Calculated properties

In the lab, CdSe (P63mc) shows an ionisation energy of 6.6 eV (photoemission threshold). MS2 predicts that the wurtzite CdSe(10-10) surface (3.8 Å film) has an ionization energy of 5.71 eV. PBE+D3(BJ) predicts that an ultrathin sheet of ordered In₀.₅Ga₀.₅Te [P6₃mc] (2 layers) (remark: doubtful) has an ionization energy of 4.87 eV. PBEsol+D3 gives the ordered Ge₀.₅Si₀.₅O₂(100) surface [P-42₁m] (8.6 Å film) an ionization energy of 8.40 eV. DFT-PBE predicts that the (10-10) surface of Sc2AlN3 [P-3m1] (5.4 Å film) has an ionization energy of 4.95 eV.